PBEsol run on GdPdIn (P-62m) finished: volume per atom = 22 Å^3/atom
PBEsol run on Rh2Ag3AuZn6 (I4mm) finished: volume per atom = 15 Å^3/atom
BEEF-vdW run on B4AlSb2PAs2 (Imm2, no. 44) finished: volume per atom = 17 Å^3/atom
PBEsol run on YIrGa (Pnma) finished: volume per atom = 19 Å^3/atom
PET-OMat-S (machine-learned potential) run on UMn4P2 (P42/mnm) finished: volume per atom = 13 Å^3/atom
r2SCAN run on Mg3Rh2Cu (P4/mmm) finished: volume per atom = 15 Å^3/atom
r2SCAN run on Au2AgIn2 (Pmmn, no. 59) finished: volume per atom = 21 Å^3/atom
HSE12s run on Ti4CuNi (P4/mmm, no. 123) finished: volume per atom = 15 Å^3/atom
PBEsol run on Nb4B2SnSe (Amm2, no. 38) finished: volume per atom = 15 Å^3/atom
r2SCAN run on AuCu3 (Pmmm, no. 47) finished: volume per atom = 13 Å^3/atom [measured: AuCu3 (Pm-3m): volume 13.08 Å³/atom (diffraction)]
MACE-MPA-0 (machine-learned potential) run on Mo2Sb3 (C2/m) finished: volume per atom = 21 Å^3/atom
r2SCAN run on Cs4K3RbCd8Sb4As4 (P1, no. 1) finished: volume per atom = 33 Å^3/atom
PBEsol run on Nb6AgHg3 (Amm2, no. 38) finished: volume per atom = 18 Å^3/atom
r2SCAN run on Gd2YZn6Al6 (Fmmm, no. 69) finished: volume per atom = 18 Å^3/atom
PET-MAD-S 1.6+D3(BJ) (machine-learned potential) run on HgZn3S3Se (R3m) finished: volume per atom = 22 Å^3/atom
r2SCAN run on Ti4FeNi (Cmmm, no. 65) finished: volume per atom = 14 Å^3/atom